First-principles data

Bi1 Cs1 F4 (space group #166), at 3 GPa by DFT (PBEsol) -> atomic volume 18.5 Å3/atom
Ca2 H1 P1 (space group #156) by PET-OMat-S (machine-learned potential) -> atomic volume 24.7 Å3/atom
Bi2 K3 O9 Sb1 (space group #123) by DFT (PBEsol) -> D$_{calc}$ 6.259 g cm⁻³, average nearest-neighbour interatomic distance 2.214 Å, lattice parameter along the a axis 4.136 Å, c lattice constant 12.42 Å, ⟨d$_{NN}$⟩ (Sb site, 6-fold coordination) 2.030 Å
zinc-blende cadmium selenide (space group #216) by PET-OMat-S (machine-learned potential) -> atomic volume 29.9 Å3/atom [experimental value: CdSe (P63mc): volume = 28.05 Å³/atom (diffraction)]
rock-salt zinc(II) oxide (space group #225) by DFT (PBEsol) (remark: doubtful) -> D$_{calc}$ 6.963 g cm⁻³, average nearest-neighbour interatomic distance 2.133 Å, ⟨d$_{NN}$⟩ (Zn site, 6-fold coordination) 2.133 Å [experimental value: density = 6.91 g/cm³ (rock salt)]
MgZnSiO4 (space group I212121) by SevenNet-l3i5 (machine-learned potential) -> lowest zone-centre optic mode frequency (negative when imaginary) 95.99 cm⁻¹
BaSrHfTiO6 (space group Pmmm), +1% biaxial strain in the (001) plane by DFT (PBE) -> calculated electronic band gap 2.27 eV
GeSi6C7 (space group R3m) by DFT (PBE) -> m$_{e}$* 0.41 mₑ